When Rb [Im-3m] is calculated with GGA-PBEsol, the calculated density is 1.640 g/cm^3, the ⟨d_NN⟩ is 4.827 Å, the lattice parameter along the a axis is 5.573 Å and the avg. NN distance at the Rb site (8 neighbors) is 4.827 Å. Measurements on it find a density of 1.532 g/cm³ (at STP) and a = 5.63 Å (bcc).
We ran GGA-PBEsol on CuRu3 [P-6m2] and found that its calculated density is 11.67 g/cm^3, its ⟨d_NN⟩ is 2.598 Å, its lattice parameter along the a axis is 2.673 Å, its unit-cell parameter c is 8.431 Å and its avg. NN distance at the Cu site (12 neighbors) is 2.657 Å.
We ran GGA-PBEsol on cubic Sr2Si [Fm-3m] and found that its calculated density is 3.141 g/cm^3, its ⟨d_NN⟩ is 3.268 Å, its lattice parameter along the a axis is 7.548 Å and its avg. NN distance at the Sr site (4 neighbors) is 3.268 Å.
We ran GGA-PBEsol on B2 YRh and found that its calculated density is 8.229 g/cm^3, its ⟨d_NN⟩ is 2.929 Å, its lattice parameter along the a axis is 3.383 Å and its avg. NN distance at the Y site (8 neighbors) is 2.929 Å. Experiment gives it a = 3.41 Å (CsCl type, 298 K).
We ran GGA-PBEsol on HfSiC2 [R3m] and found that its calculated density is 7.339 g/cm^3, its ⟨d_NN⟩ is 1.965 Å, its lattice parameter along the a axis is 3.288 Å, its unit-cell parameter c is 16.72 Å and its avg. NN distance at the Hf site (4 neighbors) is 2.128 Å.
When perovskite KMgF3 [Pm-3m] is calculated with GGA-PBEsol, the calculated density is 3.144 g/cm^3, the ⟨d_NN⟩ is 2.161 Å, the lattice parameter along the a axis is 3.992 Å and the avg. NN distance at the K site (12 neighbors) is 2.822 Å. Experiment gives it a density of 3.15 g/cm³ (perovskite) and a = 3.973 Å (perovskite).
We ran GGA-PBEsol on GaIn2 intermetallic [Fm-3m] and found that its calculated density is 6.632 g/cm^3, its ⟨d_NN⟩ is 2.898 Å, its lattice parameter along the a axis is 6.693 Å and its avg. NN distance at the Ga site (8 neighbors) is 2.898 Å.
When zinc-blende AlP [F-43m] (-1.6% biaxial strain in the (110) plane) is calculated with GGA-PBEsol, the calculated density is 2.401 g/cm^3, the ⟨d_NN⟩ is 2.345 Å, the minimum first-shell distance around P is 2.345 Å, the longest P bond length in the first coordination shell is 2.361 Å and the strain along the (110) plane normal is 1.133 %. As measured, unstrained AlP (cubic, F-43m) has a density of 2.4 g/cm³ (300 K).
We ran r²SCAN on MoGeC2 [R3m] and found that its calculated density is 6.400 g/cm^3, its ⟨d_NN⟩ is 1.991 Å, its lattice parameter along the a axis is 3.187 Å, its unit-cell parameter c is 17.04 Å and its avg. NN distance at the Ge site (4 neighbors) is 1.980 Å.
We ran GGA-PBEsol on the titanium aluminum nitride TiAlN2 [I-42d] and found that its calculated density is 3.807 g/cm^3, its ⟨d_NN⟩ is 1.921 Å, its lattice parameter along the a axis is 4.510 Å, its unit-cell parameter c is 8.824 Å and its avg. NN distance at the Ti site (4 neighbors) is 1.977 Å.
When Ti3W3Al2 intermetallic [R32] is calculated with GGA-PBEsol, the calculated density is 10.05 g/cm^3, the ⟨d_NN⟩ is 2.553 Å, the lattice parameter along the a axis is 7.086 Å, the unit-cell parameter c is 8.536 Å and the avg. NN distance at the Ti site (14 neighbors) is 2.906 Å.
We ran GGA-PBEsol on Heusler ZrAu2In [Fm-3m] and found that its calculated density is 13.15 g/cm^3, its ⟨d_NN⟩ is 2.909 Å, its lattice parameter along the a axis is 6.717 Å and its avg. NN distance at the Au site (8 neighbors) is 2.909 Å. In experiments on ZrAu2In (Fm-3m), a = 6.73 Å (diffraction).
We ran GGA-PBEsol on B6O [R-3m] and found that its calculated density is 2.631 g/cm^3, its ⟨d_NN⟩ is 1.575 Å, its lattice parameter along the a axis is 5.371 Å, its unit-cell parameter c is 12.26 Å and its avg. NN distance at the O site (3 neighbors) is 1.487 Å. Measurements on it find a density of 2.64 g/cm³ (B4C type, powder) and a = 5.367, c = 12.325 Å.
We ran GGA-PBEsol on AuCu3-type Pt3Y (biaxial ε_∥ = +2%, (001) plane) and found that its calculated density is 16.41 g/cm^3, its ⟨d_NN⟩ is 2.871 Å, its minimum first-shell distance around Pt is 2.871 Å, its longest Pt bond length in the first coordination shell is 2.930 Å and its strain along the (001) plane normal is -2.143 %.
When TaVW2 intermetallic [P4/mmm] is calculated with GGA-PBEsol, the calculated density is 16.14 g/cm^3, the ⟨d_NN⟩ is 2.716 Å, the lattice parameter along the a axis is 4.429 Å, the unit-cell parameter c is 3.144 Å and the avg. NN distance at the V site (8 neighbors) is 2.716 Å.
When LiGa [Fd-3m] is calculated with GGA-PBEsol, the calculated density is 4.376 g/cm^3, the ⟨d_NN⟩ is 2.663 Å, the lattice parameter along the a axis is 6.151 Å and the avg. NN distance at the Ga site (8 neighbors) is 2.663 Å. Experiment gives it a = 6.195 Å.